DFT results

formula & space group & system & functional & remark & result & measured \\
\hline
FePt$_2$Ni & P4/mmm, no. 123 & In substituting for Fe, 1 out of 8 & r2SCAN & - & a-axis length 3.873 Å; c-axis length 3.664 Å; doped-site bond distance d$_{avg}$, averaged over the 12 nearest neighbours 2.760 Å; relative variation of the volume per atom 1.496 % & - \\
Sc$_5$Se$_4$ & I4/m, no. 87 & - & r2SCAN & - & a-axis length 10.53 Å; c-axis length 3.768 Å & - \\
stannite-type Cu$_2$CdGeTe$_4$ & - & Pt substituting for Cd, 1 out of 4 & r2SCAN & - & a-axis length 6.124 Å; c-axis length 12.01 Å; doped-site bond distance d$_{avg}$, averaged over the 4 nearest neighbours 2.614 Å; relative variation of the volume per atom -1.801 % & - \\
AgIn$_5$S$_4$Se$_4$ & P$\bar{4}$2m, no. 111 & N substituting for Se, 1 out of 8 & r2SCAN & - & a-axis length 5.689 Å; c-axis length 11.65 Å; doped-site bond distance d$_{avg}$, averaged over the 3 nearest neighbours 2.134 Å; relative variation of the volume per atom -2.377 % & - \\
ZrNb$_2$N$_3$ & P$\bar{6}$m2, no. 187 & O substituting for N (site 1 of 3), 1 out of 24 & r2SCAN & - & a-axis length 3.026 Å; c-axis length 16.77 Å; doped-site bond distance d$_{avg}$, averaged over the 6 nearest neighbours 2.275 Å; relative variation of the volume per atom 0.117 % & - \\
TaWMo3N5 & P3m1 & Ti substituting for W, 1 in 4 & PBEsol & - & a-axis length 2.866 Å; c-axis length 14.13 Å; doped-site bond distance d$_{avg}$, averaged over the 6 nearest neighbours 2.149 Å; relative variation of the volume per atom -0.472 % & - \\
K$_2$PtC$_6$N$_6$ & P$\bar{3}$1m, no. 162 & - & PBEsol & - & a-axis length 7.386 Å; c-axis length 6.740 Å & a = 7.393, c = 6.661 Å (296 K, diffraction) \\
YSc$_4$In$_3$N$_8$ & P2/m, no. 10 & - & r2SCAN & - & a-axis length 7.919 Å; lattice constant b 3.273 Å; c-axis length 8.033 Å & - \\
dihafnium silicide (Hf$_2$Si) & I4/mcm, no. 140 & Pd substituting for Si, 25% Pd substitution & r2SCAN & - & a-axis length 6.578 Å; c-axis length 5.202 Å; doped-site bond distance d$_{avg}$, averaged over the 10 nearest neighbours 2.792 Å; relative variation of the volume per atom 1.590 % & - \\
RuCo$_2$Al & Fm$\bar{3}$m, no. 225 & - & PBEsol & - & a-axis length 5.774 Å; mass density 8.484 g/cm3; average nearest-neighbor distance 2.500 Å; closest atom–atom distance 2.500 Å & - \\
ScGaAlN3 & Cmc21 & Mg substituting for Sc, 1 in 4 & r2SCAN & - & a-axis length 3.236 Å; lattice constant b 17.37 Å; c-axis length 5.028 Å; doped-site bond distance d$_{avg}$, averaged over the 4 nearest neighbours 2.097 Å; relative variation of the volume per atom -0.892 % & - \\
MgCdHf$_2$Bi$_2$ & Cmcm, no. 63 & - & r2SCAN & doubtful: the k-mesh, or the interpolation on it, may be too coarse & a-axis length 6.291 Å; lattice constant b 14.88 Å & - \\